Computed values

In4BAs5 (R3m, no. 160) was studied in GFN1-xTB (tight binding), where its mean atomic volume equals 25 A^3/atom. V4GaGeC2 (P-6m2) was studied in LDA, where its mean atomic volume equals 11 A^3/atom. Within HISS+SOC, FrK3I4 (Cmmm, no. 65) is found to have a mean atomic volume of 49 A^3/atom. Within r²SCAN, CsCl-type MnPd (+1.2% (001) biaxial strain) (remark: not the ground state) is found to have a mean atomic volume of 15 A^3/atom. When unstrained MnPd (Pm-3m) is measured, the volume is 15.63 Å³/atom (diffraction). Within PET-OMat-S (machine-learned potential), Ba2N2Br (C2/c, no. 15) is found to have a mean atomic volume of 26 A^3/atom. MgHfPtPd (F-43m, no. 216) was studied in GGA-PBEsol, where its mean atomic volume equals 17 A^3/atom. Within OFR2, WNi2 (Immm, no. 71) is found to have a mean atomic volume of 12 A^3/atom. Within HSE06, Ti6ZnSn (Pm-3, no. 200) is found to have a mean atomic volume of 17 A^3/atom. W2MoPt (P4/mmm, no. 123) was studied in r²SCAN, where its mean atomic volume equals 16 A^3/atom. Ti3Cu2 (I4/mmm) (at 4 GPa) was studied in GGA-PBEsol, where its mean atomic volume equals 14 A^3/atom. Within GGA-PBEsol, AuSn2 (Pnnm) (+3% biaxial strain in the (010) plane) is found to have a mean atomic volume of 25 A^3/atom. Measurements on unstrained AuSn2 (Pbca) find a volume of 23.88 Å³/atom (diffraction). Within r²SCAN, Cu2HgPbSe4 (I-42m) is found to have a mean atomic volume of 26 A^3/atom.